When Y2Ni2In (Immm) is calculated with DFT (PBEsol), the mean atomic volume is 19 Å3/atom.
Experimentally, K2TeO4 (Pnma) has a volume of 18.52 Å³/atom (diffraction). When K2TeO4 (I4/mmm) is calculated with DFT (PBEsol), the mean atomic volume is 15 Å3/atom.
We ran hybrid DFT (HSE06) on Ba2InBiO6 (R-3) and found that its mean atomic volume is 15 Å3/atom.
We ran HISS on Ba2CaNbO6 (C2/m) and found that its mean atomic volume is 15 Å3/atom.
When AgSbS3 (Cmcm) is calculated with DFT (r2SCAN), the mean atomic volume is 22 Å3/atom.
When PdNi2Zn3 (P4/mmm) is calculated with SevenNet-0 (machine-learned potential), the mean atomic volume is 13 Å3/atom.
When Ag2CdGeS4 (I-4) is calculated with DFT (PBEsol), the mean atomic volume is 22 Å3/atom.
We ran DFT (LDA) on Cs2PbClBr5 (I4mm) and found that its mean atomic volume is 32 Å3/atom.
When Nb3Au (Pm-3n) is measured, the volume is 17.56 Å³/atom (diffraction). When Nb3Au (Pm-3n) is calculated with HISS, the mean atomic volume is 18 Å3/atom.
When Hg6S2Te3Se (P1) is calculated with DFT (LDA), the mean atomic volume is 30 Å3/atom.
In the lab, Ca2AuN (Cmcm) shows a volume of 19.89 Å³/atom (diffraction). When Ca2AuN (R-3m) is calculated with hybrid DFT (HSE06), the mean atomic volume is 21 Å3/atom.
We ran TM on Hf2ZrTaSi2 (Fmm2) and found that its mean atomic volume is 18 Å3/atom.